Calculated properties

Pd2PSb2Cl [#4] by PET-OMat-S (machine-learned potential) -> volume 21 Å³/atom
ordered CdS0.5Se0.5 [#156] by GGA-PBE -> volume 28 Å³/atom
orthorhombic nickel monogermanide [#62], biaxially strained by -2.4% in the (001) plane by GGA-PBE -> volume 14 Å³/atom; vs observed: unstrained NiGe (Pnma): volume 13.40 Å³/atom (diffraction)
ordered ZnS0.5Se0.5 [#156], biaxially strained by +1.5% in the (0001) plane by Stillinger-Weber (force field) -> volume 22 Å³/atom
PbSnSeTe [#123], biaxially strained by +1.5% in the (001) plane by GGA-PBEsol -> volume 31 Å³/atom
GeSi13 [#146] by DFT-LDA -> volume 20 Å³/atom
ZrAl [#123], under uniaxial strain of -1.6% in the [001] direction by MACE-MPA-0 (machine-learned potential) -> volume 19 Å³/atom
Pb3ZrNb2O9 [P4mm], +1.6% uniaxial strain along [001] by GGA-PBEsol -> volume 14 Å³/atom
B2 NiGa [Pm-3m], -1% biaxial strain in the (110) plane by vdW-DF2 -> volume 14 Å³/atom; vs observed: unstrained NiGa (Pm-3m): volume 12.02 Å³/atom (diffraction)
body-centered cubic gold by PET-MAD-S 1.6 (machine-learned potential) -> volume 18 Å³/atom; vs observed: Au (Fm-3m): volume 16.88 Å³/atom (293 K, diffraction)
Fe3AlB [Pm-3m] by GGA-PBE -> volume 11 Å³/atom
AlGa3O6 [Cm], +1% biaxial strain in the (010) plane by GGA-PBEsol -> volume 10 Å³/atom
CsCl-type LiAg, under uniaxial strain of +1% in the [110] direction by vdW-DF-C09 -> volume 15 Å³/atom; vs observed: unstrained LiAg (Pm-3m): volume 15.90 Å³/atom (diffraction)
NiCu3Al3 [Cm] by GGA-PBEsol -> volume 12 Å³/atom
Sr2CoWS6 [Fm-3m], at 2 GPa by GGA-PBE -> volume 20 Å³/atom
GeWO5 [Amm2] by PET-OMat-S (machine-learned potential) -> volume 13 Å³/atom
W2As3 [C2/m] by GGA-PBE -> volume 18 Å³/atom
PSN [#38], under uniaxial strain of +0.5% in the [100] direction by PET-OMAD-S+D3(BJ) (machine-learned potential) -> volume 13 Å³/atom
HfZr2N3 [P63/mmc] by PET-OMat-S (machine-learned potential) -> volume 12 Å³/atom
Cd4Hg2SSe5 [#156], biaxially strained by +1.6% in the (11-20) plane by PET-OMAD-S (machine-learned potential) -> volume 28 Å³/atom
ordered Ge0.5Si2.5N4 [#82], P = 4 GPa by GGA-PBEsol -> volume 10 Å³/atom
Fe2RhCo [#65], biaxially strained by +0.5% in the (100) plane by MACE-MPA-0 (machine-learned potential) -> volume 13 Å³/atom
Mg2Co3Ni3C2 [#115] by GGA-PBEsol -> volume 11 Å³/atom
MgRh2Al [#225] by PW91 -> volume 14 Å³/atom